Calculated properties

crystal  symmetry  case  theory  remark  result  experiment
CuTiZr2  P4/mmm, no. 123  -  PBEsol  -  elastic Debye temperature 334.2 K  -
CdCl4Na2  Cmmm, no. 65  -  r2SCAN  -  density 2.848 g/cm³; mean distance to the nearest neighbour 2.687 Å; lattice constant a 7.972 Å; lattice constant b 11.23 Å; lattice constant c 3.908 Å; mean distance from the Cl site to its first shell of neighbours 2.752 Å  -
F6HgRh  R-3, no. 148  -  HSE06  -  largest spin moment on one atom 0.689 μB  -
AuLaPt2  P4/mmm, no. 123  -  HSE06  -  formation energy -0.84 eV per atom  -
Al4SbAs3  P21  -  r2SCAN  -  computed band gap 0.47 eV  -
Al3BGaP5  R3m, no. 160  +2% biaxial strain in the (0001) plane, other dimensions held  r2SCAN  doubtful  static dielectric constant 10.7  -
AgBiO2  P21/m, no. 11  -  HSE06  doubtful: it includes the strain energy of another functional's geometry  formation energy -0.76 eV per atom  -
BiO4P  Cmcm, no. 63  -  LDA  -  volume 12.9 Å³ per atom  BiO4P (P21/m): volume 13.44 Å³/atom (diffraction)
D019 GeMn3  -  +1.6% biaxial strain in the (0001) plane  r2SCAN  -  volume 14.5 Å³ per atom  -
Hf2V2C3  I4/mmm  -  AM05  -  density of states within about 0.2 eV of the Fermi level 0.801 states/eV per atom  -
MgO16W4Zn3  P2, no. 3  -  PBEsol  -  lowest optical phonon at the zone centre (negative if imaginary) 88.59 cm⁻¹; mean electronic relative permittivity 5.170; long-wavelength refractive index (mean over directions) 2.274  -
BeCd3S3Te  R3m, no. 160  -  r2SCAN+D4  -  formation energy -0.76 eV per atom  -